{"compound": "GaAlPSb", "space_group": "Pmm2", "method": "TPSS", "vL (polycrystal) [km/s]": 5.177, "polycrystalline shear wave velocity [km/s]": 2.980, "ΘD (elastic) [K]": 337.6}
{"compound": "zinc-blende CdTe", "space_group": "F-43m", "system": "at 2 GPa", "method": "PBEsol", "volume [Å3/atom]": 32.8, "measured": "CdTe (F-43m) at ambient pressure: volume 34.01 Å³/atom (diffraction)"}
{"compound": "4H-Ag", "space_group": "No. 194", "system": "biaxially strained by -1.5% in the (0001) plane", "method": "PBE", "DOS near EF (about ±0.2 eV) [states/eV per atom]": 0.275, "Fermi velocity averaged over the Fermi surface [10⁵ m/s]": 13.78, "mean in-plane stress σ∥ (positive = tensile) [GPa]": -2.796}
{"compound": "AlCu", "space_group": "No. 194", "method": "PBEsol", "volume [Å3/atom]": 15.0, "measured": "AlCu (C2/m): volume 14.03 Å³/atom (diffraction)"}
{"compound": "NiAl3", "space_group": "No. 187", "method": "PBE", "remark": "doubtful", "Fermi velocity averaged over the Fermi surface [10⁵ m/s]": 6.009}
{"compound": "BeHgZnTe3", "space_group": "P3m1", "method": "PBEsol", "harmonic average of the effective mass of holes over crystal directions [m_0]": 0.153, "Voigt–Reuss–Hill shear modulus [GPa]": 21.84, "Hill Young's modulus EH [GPa]": 57.05, "elastic stiffness coefficient c11 [GPa]": 77.65, "elastic stiffness coefficient c12 [GPa]": 31.51}
{"compound": "Mg3Lu2Sc", "space_group": "No. 164", "method": "PET-OMAD-S (machine-learned potential)", "Voigt–Reuss–Hill shear modulus [GPa]": 23.11, "Hill Young's modulus EH [GPa]": 59.50, "maximum zone-centre vibrational frequency of the computational cell [cm^-1]": 232.2, "enthalpy of mixing ΔH_mix from the Pm-3m end members MgLu and MgSc [meV atom⁻¹]": 20.58, "νH": 0.287, "vL (polycrystal) [km/s]": 3.791}
{"compound": "cubic AlSb", "system": "+1.5% [110] uniaxial strain", "method": "PBEsol", "volume [Å3/atom]": 29.4, "measured": "unstrained AlSb (F-43m): volume 28.86 Å³/atom (diffraction)"}
{"compound": "Ge2SiC", "space_group": "No. 115", "system": "biaxially strained by +1.5% in the (001) plane", "method": "LDA", "calculated band gap [eV]": 0.00}
{"compound": "kotulskite (PdTe)", "system": "biaxially strained by +1.5% in the (0001) plane", "method": "PBEsol", "phonon-induced electrical resistivity parallel to the basal plane at 300 K [μΩ cm]": 24.66, "c-axis electron-phonon resistivity at 300 K [μΩ cm]": 17.52, "λep": 0.664, "electron mean free path at 300 K [nm]": 5.329, "measured": "unstrained PdTe (NiAs-type hexagonal, P63/mmc): resistivity 61.7 μΩ cm (single crystal, 300 K, four-probe resistivity); unstrained PdTe (P63/mmc): electron–phonon coupling constant 0.7 (polycrystal, by McMillan's formula, McMillan formula from Tc and a Debye temperature of 200 K)"}
{"compound": "B3N2P", "space_group": "No. 119", "method": "PBE", "remark": "without LO-TO splitting", "ω_max(Γ) [cm^-1]": 1021}
{"compound": "ScInGaN3", "space_group": "No. 156", "method": "HSE06", "calculated lowest direct band-gap energy E_dir [eV]": 3.012}